Calculated properties

Cd4SeTe3 (space group R3m, rhombohedral); PBE; cell volume per atom 34.7 Å3/atom
In14Tl2Ru7Gd2 (space group Cmmm, orthorhombic); PBE+U; highest spin magnetic moment among all atomic sites 6.930 μB
ScAlN2 (space group R-3m), +1% uniaxial strain along [11-20]; AM05; calculated lowest direct bandgap 2.464 eV
Ga3In5P3Sb5 (space group Pm, monoclinic), -1.2% biaxial strain in the (100) plane; r2SCAN; longest center-to-vertex distance in the In coordination polyhedron 2.840 angstrom; out-of-plane strain normal to (100) 0.994 %
HfRbCsCl6 (space group F-43m, cubic); PBE; Poisson's ratio (Voigt–Reuss–Hill average) 0.283; polycrystalline longitudinal elastic wave velocity vl 2.114 km s⁻¹; S-wave velocity of the polycrystalline material 1.163 km s⁻¹; Debye temperature ΘD from the average sound velocity 120.4 K
Fe6ZnSi (space group P2/m), +1.6% uniaxial strain along [100]; PBE; longest center-to-vertex distance in the Zn coordination polyhedron 3.051 angstrom; mean transverse normal strain -0.319 %
Sc3BSn (space group Pm-3m, cubic), -1% uniaxial strain along [111]; PBE (remark: without LO-TO splitting); maximum zone-center phonon frequency (no LO-TO splitting) 475 1/cm
spinel Ga2MgO4 (space group Fd-3m, cubic), +2% biaxial strain in the (001) plane, other dimensions held; HSE06@PBE; calculated lowest direct bandgap 4.332 eV
AlScAs2 (space group P3m1, trigonal); LDA (VWN); electron effective mass 0.73 m_e
Cd2K3Cl7 (space group I4/mmm, tetragonal), -2.25% biaxial strain in the (100) plane; PBE; electron effective mass 0.44 m_e
WTiGe (space group P-62m, hexagonal); SCAN; density of states N(E) averaged over approximately EF ± 0.2 eV 0.781 states/eV per atom
V4Lu3YO16 (space group C222, orthorhombic); PBE+U; total magnetic moment per atom 0.00 Bohr magnetons per atom
alpha-FeSO4, +2.4% uniaxial strain along [100]; PBE; lattice parameter along the a axis 5.437 angstrom; cell length b 8.090 angstrom; mass density 3.484 g/cm^3; average nearest-neighbor distance 1.582 angstrom; smallest first-neighbour distance of oxygen 1.485 angstrom; longest center-to-vertex distance in the O coordination polyhedron 1.513 angstrom [experiment: unstrained FeSO4 (α, CrVO4 type, Cmcm): density 3.65 g/cm³ (powder, X-ray density)]
Mo2W2S7Se (space group P3m1, trigonal), -1.5% biaxial strain in the (0001) plane, other dimensions held; vdW-DF-cx; calculated VBM–CBM gap 0.74 eV
HgSO4 (space group F-43m, cubic); r2SCAN; calculated lowest direct bandgap 2.490 eV
Sn6CoAu5 (space group P-3m1, trigonal); r2SCAN; cell volume per atom 21.7 Å3/atom
Ti2Hf2CN3 (space group Pmm2, orthorhombic); WC; density of states N(E) averaged over approximately EF ± 0.2 eV 0.363 states/eV per atom
cubic perovskite MgAgF3; WC; cell volume per atom 12.0 Å3/atom
Mn4LiO8 (space group R-3m, rhombohedral), +2% uniaxial strain along [0001], other dimensions held; PBEsol; highest spin magnetic moment among all atomic sites 2.314 μB; strain-induced change in total energy 0.694 meV atom⁻¹; uniaxial stress (tension positive) 0.682 GPa
CaSrPBr (space group P4/mmm, tetragonal); PBE (remark: doubtful: it includes the strain energy of another functional's geometry); ΔHf -1.46 eV atom⁻¹
Co2Si (space group P6_3/mmc, hexagonal), at 10 GPa; PBE; cell volume per atom 10.2 Å3/atom [experiment: Co2Si (Pnma) at ambient pressure: volume 10.89 Å³/atom (diffraction)]
NbVSe4 (space group Cmmm, orthorhombic), +1% biaxial strain in the (001) plane; PBEsol; density of states N(E) averaged over approximately EF ± 0.2 eV 0.731 states/eV per atom; spin polarization P close to the Fermi level 16.73 %; highest spin magnetic moment among all atomic sites 0.514 μB; strain-induced change in total energy 2.368 meV atom⁻¹; average in-plane normal stress (+ tensile, − compressive) 1.800 GPa
SiSn (space group P63mc); PBE; ΔE relative to Amm2 -183.5 meV atom⁻¹
TiW (space group Pm-3m), +2.4% uniaxial strain along [111]; SevenNet-0 (machine-learned potential) (remark: without LO-TO splitting); maximum zone-center phonon frequency (no LO-TO splitting) 167 1/cm